First-principles data

- ordered PbS0.875Se0.125 (space group P2/m), ε_biax = -0.75% in the (001) plane: r²SCAN unit cell dimension a 7.295 Å, b lattice parameter 4.212 Å, unit-cell edge length c 14.17 Å, ρ_calc 7.590 g/cm^3, mean NN distance 2.982 Å, shortest center-to-vertex distance in the S coordination polyhedron 2.971 Å
- Sr8VPt3O16 (space group I-4): PBE+U calculated band gap on the k-point mesh, which may exceed the true gap (0 if below 0.1 eV) 0.61 eV
- VFeP2S6 (space group C2): r2SCAN+rVV10 (remark: doubtful: it includes the strain energy of another functional's geometry) E_form -0.66 eV atom⁻¹
- Li4AsH (space group I41/a): LDA calculated VBM–CBM gap 0.89 eV
- delta′-niobium nitride (space group P63/mmc): r²SCAN mean density of states in a window of roughly ±0.2 eV centred on EF 0.175 states/eV per atom, Fermi-surface average of vF 4.578 10⁵ m/s
- SrFe2SnO6 (space group P4/mmm), external pressure of 1.5 GPa: PBEsol net magnetic moment μ 0.66 μB per atom
- ordered In0.25Ga0.5Al0.25Sb (space group Pm): PET-OMAD-S (machine-learned potential) VRH shear modulus G 24.42 GPa, Young's modulus (Voigt–Reuss–Hill average) 62.52 GPa, Poisson's ratio from the Hill-averaged bulk and shear moduli 0.280, Vickers hardness (empirical model) 3.688 GPa, longitudinal sound speed in the polycrystalline material 3.882 km s⁻¹, vt (polycrystal) 2.147 km s⁻¹
- MgB2I8 (space group P-3m1): PBE+D3(BJ) E_form -0.40 eV atom⁻¹
- ZnCr2O4 (space group I41/amd): PBEsol E_form -1.93 eV atom⁻¹ [measured: ZnCr2O4 (Fd-3m): formation enthalpy -1554 kJ/mol (298 K)]
- BaK3 (space group Fm-3m): PBE+D4 mean density of states in a window of roughly ±0.2 eV centred on EF 1.150 states/eV per atom
- WMoO6 (space group P21), -1.5% uniaxial strain along [010]: PW91 (remark: doubtful) effective mass of electrons 0.52 m_e
- δ-AuSn (space group P63/mmc): MACE-MPA-0 (machine-learned potential) E_form -0.18 eV atom⁻¹ [measured: formation enthalpy -30.5 kJ/mol, or -0.158 eV per atom (at 273 K, by metal solution calorimetry)]
- half-Heusler LuPtBi: PET-OMat-S (machine-learned potential) frequency of the lowest Γ-point optical mode (negative values denote imaginary frequencies) 113.3 cm⁻¹
- Au3PS3 (space group R3c): PBEsol hole eff. mass (directional harmonic avg.) 0.956 m_e
- ScNbP2Br2 (space group Pm): HSE06 calculated VBM–CBM gap 1.19 eV
- Pd3Ni4Ge4Si (space group I4mm), +2% biaxial strain in the (001) plane: WC average volume per atom 14.1 A^3/atom
- HfTaSi2 (space group Cmmm): PET-MAD-S 1.6 (machine-learned potential) average volume per atom 16.6 A^3/atom
- ordered Si0.375Ge0.625 (space group Pmm2), ε_biax = +0.75% in the (100) plane: Tersoff (force field) frequency of the lowest Γ-point optical mode (negative values denote imaginary frequencies) 116.5 cm⁻¹
- t-hafnia, external pressure of 7.5 GPa: GW (G₀W₀@PBE) calculated VBM–CBM gap 6.31 eV [measured: HfO2 (phase not stated): band gap 6.0 eV (gate dielectric)]
- CsRbMnF4 (space group Pna21): PBE+U average volume per atom 20.9 A^3/atom
- CdTeMoO6 (space group P-421m), ε_biax = +2% in the (001) plane: r2SCAN+rVV10 (remark: without LO-TO splitting) ω_max(Γ) 968 cm⁻¹
- NbSSe (space group R3m): LDA mean density of states in a window of roughly ±0.2 eV centred on EF 0.907 states/eV per atom, Fermi-surface average of vF 2.260 10⁵ m/s
- ordered InAs0.5Sb0.5 (space group P-4m2): PBE average volume per atom 32.7 A^3/atom
- Cu3CdGe4O8 (space group Pm): PBE E_form -0.77 eV atom⁻¹
- TaRuCoIn (space group P4mm): PET-OMat-S (machine-learned potential) VRH shear modulus G 69.87 GPa, Young's modulus (Voigt–Reuss–Hill average) 183.9 GPa, elastic constant C11 274.4 GPa, elastic constant C12 142.6 GPa, elastic constant C13 129.2 GPa, elastic constant C33 187.9 GPa
- Pb3SnRu2O9 (space group P4/mmm), ε_biax = -2% in the (100) plane: PET-OMat-S (machine-learned potential) strain energy 8.678 meV atom⁻¹, average in-plane stress (tensile positive) -5.417 GPa
- La2AlGaS6 (space group P4/mmm): MACE-MPA-0 (machine-learned potential) E_form -1.25 eV atom⁻¹
- 1T-platinum ditelluride, ε_biax = -1% in the (10-10) plane: MACE-MPA-0 (machine-learned potential) (remark: without LO-TO splitting) ω_max(Γ) 161 cm⁻¹
- Sn3Ge3N8 (space group Pm), +2% biaxial strain in the (001) plane: PBEsol calculated lowest direct bandgap 0.718 eV
- NbV3O8 (space group Cm): PBE mean density of states in a window of roughly ±0.4 eV centred on EF 0.415 states/eV per atom, spin polarization near the Fermi level 90.53 %, maximum local spin moment 1.460 Bohr magnetons
- Eu3BiSb5 (space group P21/m): PBE+U unit cell dimension a 11.30 Å, b lattice parameter 4.383 Å, unit-cell edge length c 11.51 Å, conventional-cell β 101.2 degrees
- Nb2TiO6 (space group P-3m1): SevenNet-0 (machine-learned potential) elastic constant C44 103.3 GPa, Poisson's ratio from the Hill-averaged bulk and shear moduli 0.346, longitudinal sound speed in the polycrystalline material 7.018 km s⁻¹, vt (polycrystal) 3.407 km s⁻¹, θD from the mean sound velocity 525.9 K